Calculated properties

We ran PBEsol on Ba6 Ca2 Sr1 Zn3 in #35 (under biaxial strain of +3% in the (001) plane) and found that its volume is 41.8 Å³ per atom.
In experiments on CoSb (P63/mmc), the volume is 16.79 Å³/atom (diffraction). We ran LDA on NiAs-type CoSb and found that its volume is 15.7 Å³ per atom.
We ran N12 on Ge1 Ni2 Zn1 in #123 and found that its volume is 11.8 Å³ per atom.
We ran PBEsol on Pd1 V1 in #129 and found that its volume is 13.8 Å³ per atom.
We ran PBEsol on Cd5HgSSe5 in R3 and found that its volume is 27.6 Å³ per atom.
We ran r2SCAN on C3 Mg2 in #12 (+3.6% axial strain in the [001] direction) and found that its volume is 11.0 Å³ per atom.
In experiments on CuInS2 (I-42d), the volume is 21.04 Å³/atom (diffraction). When roquesite (CuInS2) is calculated with PBEsol, the volume is 20.8 Å³ per atom.
We ran B3PW91 on K1 O2 Sb1 in #15 and found that its volume is 19.9 Å³ per atom.
When Mg1 O2 Zn1 in #123 (+1.5% axial strain in the [110] direction) is calculated with r2SCAN, the volume is 9.6 Å³ per atom.
When P1 Sb1 Se2 Te1 in #8 is calculated with r²SCAN+D3(BJ), the volume is 27.5 Å³ per atom.
We ran PBEsol on N2 Ti1 Zr1 in #187 and found that its volume is 10.6 Å³ per atom.
We ran HSE03 on AgNi2AlO4 in I-42m and found that its volume is 11.9 Å³ per atom.
When Cd1 Se2 Zn1 in #122 is calculated with PET-OMAD-S (machine-learned potential), the volume is 25.1 Å³ per atom.
When Ba2 I2 Mg1 Te2 in #139 is calculated with PBEsol, the volume is 38.5 Å³ per atom.
When Al2 Ga1 In1 Sb4 in #8 is calculated with PBEsol, the volume is 30.3 Å³ per atom.
When InCl3 in C2/m is calculated with r²SCAN+D4, the volume is 26.9 Å³ per atom.
We ran r²SCAN+rVV10 on Se1 Te2 in #160 (under biaxial strain of +2.4% in the (0001) plane) and found that its volume is 31.8 Å³ per atom.
We ran MACE-MPA-0 (machine-learned potential) on Cd1 Mg1 S1 Se1 in #156 (at 1 gigapascals) and found that its volume is 26.2 Å³ per atom.
We ran MACE-MPA-0 (machine-learned potential) on Ga1 In5 P4 Sb2 in #21 and found that its volume is 28.5 Å³ per atom.
When Pb1 Si6 Sn1 in #111 is calculated with LDA, the volume is 23.1 Å³ per atom.
Experiment gives unstrained CoPt (P4/mmm) a volume of 13.34 Å³/atom (diffraction). When L10 CoPt (+2% axial strain in the [001] direction) is calculated with optB88-vdW, the volume is 13.6 Å³ per atom.
We ran PBEsol on Co1 Sr1 Zn6 in #123 and found that its volume is 17.4 Å³ per atom.
When Al1 In1 S2 in #5 is calculated with PET-MAD-S 1.6 (machine-learned potential) (remark: doubtful: it relaxed to a cell whose proportions differ from the given one's by over 8%), the volume is 25.4 Å³ per atom.
When Cu2 Ge1 S2 Se1 in #44 is calculated with PET-MAD-S 1.6 (machine-learned potential), the volume is 19.4 Å³ per atom.
When TlSe-type InGaTe2 (at 2 gigapascals) is calculated with LDA, the volume is 26.6 Å³ per atom.
We ran PBEsol on Al1 As1 In1 Sb1 in #115 and found that its volume is 28.5 Å³ per atom.
When Al2 Ga1 N4 Sc1 in #156 is calculated with r2SCAN, the volume is 11.7 Å³ per atom.
We ran LDA on Al1 B1 N1 Sb1 in #25 and found that its volume is 14.1 Å³ per atom.
We ran GAM on Ca4BiTe2Br in I4/mmm and found that its volume is 34.5 Å³ per atom.
We ran SevenNet-l3i5 (machine-learned potential) on Ge1 Sc2 Se1 in #166 and found that its volume is 21.1 Å³ per atom.
When As1 Lu1 O6 Sr2 in #225 is calculated with r2SCAN, the volume is 12.6 Å³ per atom.
We ran PBEsol on C1 Si6 Sn1 in #6 (under biaxial strain of -1.5% in the (100) plane) and found that its volume is 17.9 Å³ per atom.